First-principles data

cubic RbKNaP in F4̄3m by WC -> calculated direct gap Eg,dir 0.946 eV
orthorhombic Al₄NP₃ in Amm2, -0.75% biaxial strain in the (001) plane by HSE06 -> calculated direct gap Eg,dir 0.314 eV
monoclinic ordered Zr₀.₅Ti₀.₅O₂ in Pc, on the lattice of HfZrO4 by HSE06 -> calculated direct gap Eg,dir 4.430 eV; vs lab value: unstrained Zr0.5Ti0.5O2 (alloy, Pbcn): band gap = 3.65 eV (diffuse reflectance at room temperature)
tetragonal AlB₄N₅ in I4̄m2, +2% uniaxial strain along [110], other dimensions held by LDA -> calculated direct gap Eg,dir 3.572 eV
CdAl2Se4 in I-42m by rMS-RPBEl -> calculated direct gap Eg,dir 2.192 eV; vs lab value: CdAl2Se4 (I-4): band gap = 3.08 eV (13 K, optical energy gap)
ZnCdTe2 in P3m1 by HSE06 -> calculated direct gap Eg,dir 0.305 eV
BaCaS2 in R-3m by HSE06 -> calculated direct gap Eg,dir 3.554 eV
cubic Pb₂CdTeO₆ in Fm3̄m by LDA -> calculated direct gap Eg,dir 1.633 eV
tetragonal AgCuMgSnTe₄ in I4̄, +1% uniaxial strain along [001] by B3PW91 -> calculated direct gap Eg,dir 1.106 eV
trigonal Hg₂Mg₄SeTe₅ in P3m1, -1.6% uniaxial strain along [11-20] by r²SCANh -> calculated direct gap Eg,dir 0.718 eV
trigonal MgHg₂SeTe₂ in P3m1 by HSE06 -> calculated direct gap Eg,dir 0.300 eV, direction-averaged hole mass mh (harmonic mean) 0.104 m_e
AgYTe2 in R3m by HSE06+D3(BJ) -> calculated direct gap Eg,dir 1.555 eV